{"compound": "K3CuPd2F9", "space_group": "C2/m", "method": "r2SCAN+U", "electrons per atom (filled shells, F 2p)": 5.7, "band centre from the valence band top (filled shells, F 2p) [eV]": -4.18}
{"compound": "SrPu(PO4)2", "space_group": "C2/m", "method": "DFT-r2SCAN", "energy above hull [meV/atom]": 10, "cohesive energy [eV/atom]": 5.85, "density [g/cm³]": 5.08, "formation energy with spin-orbit coupling [eV/atom]": -2.988}
{"compound": "VNi15Sb4", "space_group": "P4/mmm", "method": "DFT-r2SCAN", "electrons per atom (filled shells, Sb 5p)": 3.6, "band centre from the Fermi level (filled shells, Sb 5p) [eV]": -5.47}
{"compound": "Cs3BaSr2Br9", "space_group": "P-3m1", "method": "r2SCAN+rVV10", "nearest neighbours (Sr–Br) [Å]": 2.94, "nearest neighbours (Ba–Br) [Å]": 3.12, "nearest neighbours (Cs–Br) [Å]": 3.88}
{"compound": "Ta3Al3C", "space_group": "Fd-3m", "method": "DFT-r2SCAN", "volume [Å³/atom]": 14}
{"compound": "Fe2TaGa", "space_group": "Fm-3m", "method": "DFT-r2SCAN", "wavelength (dip in reflectance) [nm]": 480, "reflectance (dip in reflectance) [%]": 42}
{"compound": "Gd5O4(TeO3)2Br3", "space_group": "C2/m", "method": "r2SCAN shifted to the HSE06 gap", "refractive index at 589 nm (at 20° from c)": 2.04, "refractive index at 589 nm (along b)": 2.10, "refractive index at 589 nm (at 18° from a)": 2.14}
{"compound": "Ba3Mg2Au4", "space_group": "C2/m", "method": "DFT-r2SCAN", "bulk modulus [GPa]": 36}
{"compound": "FeRuS2", "space_group": "P-4m2", "method": "r2SCAN+rVV10", "reflectance (450 nm) [%]": 42, "reflectance (550 nm) [%]": 47, "reflectance (633 nm) [%]": 45, "reflectance (650 nm) [%]": 44}
{"compound": "KAg2PS4", "space_group": "I-42m", "method": "DFT-HSE06", "calculated least direct gap [eV]": 2.81, "calculated band gap with spin-orbit coupling [eV]": 2.27, "measured": "optical gap 2.92 eV (at an unstated temperature, from a Tauc plot)"}
{"compound": "La2NiCu5", "space_group": "Cmcm", "method": "DFT-r2SCAN", "resistivity times mean free path along worst axis [×10⁻¹⁶ Ω m²]": 38.1}
{"compound": "alpha-aluminium oxyhydroxide", "method": "DFT-r2SCAN", "quadrupole coupling size (H) [MHz]": 0.194, "highest NQR line (H) [MHz]": 0.146}